Computed values

| formula | space group | measured | functional | result |
|---|---|---|---|---|
| BaAg3F6 | Cmmm, No. 65 | - | HSE06 | calculated electronic band gap 1.2 eV |
| Cu4ZrTe4 | I-42m | - | r2SCAN+rVV10 | bulk modulus B_0 60 GPa |
| K3GeTe3 | C2/m, No. 12 | K3GeTe3 (C2/c): volume = 37.66 Å³/atom (diffraction) | r2SCAN | atomic volume 38 Å^3/atom |
| CuZn2AlS4 | I-42m, No. 121 | - | r2SCAN+rVV10 | net magnetic moment μ 0.0 Bohr magnetons per atom |
| GdBrF2 | P21/m, No. 11 | - | an estimate of Ce³⁺'s light (r2SCAN+U ΔSCF and a learned potential's force constants) | estimated Ce³⁺ Stokes shift 0.18 eV; est. emission FWHM per band (Ce³⁺ doublet, 300 K) 166 meV |
| Lu4AsS3 | I4/mmm, No. 139 | - | r2SCAN+rVV10 | atomic volume 20 Å^3/atom |
| LaZnB5O10 (lanthanum zinc pentaborate) | P21/c, No. 14 | - | r2SCAN | G-modulus 74 GPa; elastic modulus (E) 192 GPa |
| wurtzite indium monoarsenide(11-20) surface | - | InAs (F-43m): surface energy = 0.43 J/m² (single crystal, (110) face, indentation) | r2SCAN+rVV10 | surface energy σ 0.6 J/m2 |